{"compound": "MnSnNP", "space_group": "P3m1", "system": "+0.5% uniaxial strain along [1-100]", "method": "PBEsol", "a [Å]": 3.332, "lattice parameter c [Å]": 6.716, "density ρ [g/cm^3]": 5.640, "⟨dNN⟩ [Å]": 2.037, "shortest P nearest-neighbour distance [Å]": 2.195, "distance from phosphorus to the furthest atom in its first coordination sphere [Å]": 2.196}
{"compound": "Ba2PdNiF9", "space_group": "P21", "method": "PBE+U", "a [Å]": 5.858, "b [Å]": 7.581, "lattice parameter c [Å]": 9.043, "conventional-cell β [degrees]": 92.00}
{"compound": "Eu2MnGe2O7", "space_group": "P-421m", "method": "PBE+U", "a [Å]": 8.388, "lattice parameter c [Å]": 5.398}
{"compound": "Tl2MnTi4", "space_group": "I4/mcm", "method": "PBE", "a [Å]": 10.44, "lattice parameter c [Å]": 5.084}
{"compound": "Ga8ZnAg2Gd3", "space_group": "Immm", "method": "PBE+U", "a [Å]": 4.352, "b [Å]": 9.523, "lattice parameter c [Å]": 13.13}
{"compound": "wurtzite AlSb", "system": "uniaxial [0001] strain of -0.75%", "method": "r2SCAN", "a [Å]": 4.365, "lattice parameter c [Å]": 7.130, "density ρ [g/cm^3]": 4.200, "⟨dNN⟩ [Å]": 2.673, "shortest Sb nearest-neighbour distance [Å]": 2.673, "distance from antimony to the furthest atom in its first coordination sphere [Å]": 2.674, "measured": "unstrained AlSb (cubic, F-43m): density = 4.26 g/cm³ (298 K)"}
{"compound": "W2VCN2", "space_group": "Cm", "system": "biaxial ε∥ = +1.5%, (010) plane", "method": "PBEsol", "a [Å]": 7.505, "b [Å]": 2.820, "lattice parameter c [Å]": 5.706, "density ρ [g/cm^3]": 12.91, "⟨dNN⟩ [Å]": 2.138, "shortest C nearest-neighbour distance [Å]": 2.158}
{"compound": "Ga2FeTe4", "space_group": "P-42m", "system": "biaxial ε∥ = +1%, (001) plane", "method": "PBE", "a [Å]": 6.034, "lattice parameter c [Å]": 6.034, "density ρ [g/cm^3]": 5.333, "⟨dNN⟩ [Å]": 2.626, "shortest Te nearest-neighbour distance [Å]": 2.599, "distance from tellurium to the furthest atom in its first coordination sphere [Å]": 2.694}
{"compound": "Cu3Co5", "space_group": "Fmm2", "method": "PBEsol", "a [Å]": 4.928, "b [Å]": 8.137, "lattice parameter c [Å]": 8.579, "density ρ [g/cm^3]": 9.372, "⟨dNN⟩ [Å]": 2.453, "shortest Cu nearest-neighbour distance [Å]": 2.452}
{"compound": "CrCuK4S4", "space_group": "I222", "system": "biaxial ε∥ = +2%, (001) plane", "method": "PBEsol", "a [Å]": 6.115, "b [Å]": 6.706, "lattice parameter c [Å]": 12.41, "density ρ [g/cm^3]": 2.611, "⟨dNN⟩ [Å]": 2.639, "shortest S nearest-neighbour distance [Å]": 2.288}
{"compound": "NbNaS2", "space_group": "P63/mmc", "system": "biaxial ε∥ = -3%, (11-20) plane", "method": "PBEsol", "a [Å]": 3.316, "lattice parameter c [Å]": 13.76, "density ρ [g/cm^3]": 4.456, "⟨dNN⟩ [Å]": 2.517, "shortest Nb nearest-neighbour distance [Å]": 2.450, "distance from niobium to the furthest atom in its first coordination sphere [Å]": 2.481, "measured": "unstrained NbNaS2 (P63/mmc): a = 3.336, c = 14.52 Å"}
{"compound": "orthorhombic-I HfO2", "system": "biaxial ε∥ = +0.8%, (100) plane", "method": "PBEsol", "a [Å]": 5.098, "b [Å]": 5.291, "lattice parameter c [Å]": 10.15, "density ρ [g/cm^3]": 10.21, "⟨dNN⟩ [Å]": 2.089, "shortest O nearest-neighbour distance [Å]": 2.047, "measured": "HfO2 (Pbca): a = 5.06, b = 10.017, c = 5.228 Å (diffraction, on the paper's own axes); unstrained HfO2 (phase not stated): density = 10.2 g/cm³"}
{"compound": "Ga2AlP3", "space_group": "C222", "system": "+3% biaxial strain in the (010) plane", "method": "PBE", "a [Å]": 5.673, "b [Å]": 16.07, "lattice parameter c [Å]": 5.666, "density ρ [g/cm^3]": 3.334, "⟨dNN⟩ [Å]": 2.408, "shortest Al nearest-neighbour distance [Å]": 2.405}
{"compound": "ZrAl3-type TlPd3", "space_group": "I4/mmm", "system": "biaxial ε∥ = +1%, (110) plane", "method": "PBEsol", "a [Å]": 4.099, "lattice parameter c [Å]": 15.48, "density ρ [g/cm^3]": 13.37, "⟨dNN⟩ [Å]": 2.814, "shortest Pd nearest-neighbour distance [Å]": 2.810, "distance from palladium to the furthest atom in its first coordination sphere [Å]": 2.929, "measured": "unstrained TlPd3 (D023, I4/mmm): a = 4.117, c = 15.274 Å"}
{"compound": "B1 BaTe", "method": "PBE", "a [Å]": 7.089, "density ρ [g/cm^3]": 4.940, "⟨dNN⟩ [Å]": 3.544, "measured": "a = 6.99 Å (rock-salt, 298 K), density = 5.13 g/cm³ (298 K)"}
{"compound": "Ni3IrSi4", "space_group": "Pm", "system": "biaxial ε∥ = -2%, (100) plane", "method": "PBE", "a [Å]": 5.369, "b [Å]": 3.293, "lattice parameter c [Å]": 5.716, "density ρ [g/cm^3]": 7.896, "⟨dNN⟩ [Å]": 2.312, "shortest Ir nearest-neighbour distance [Å]": 2.359}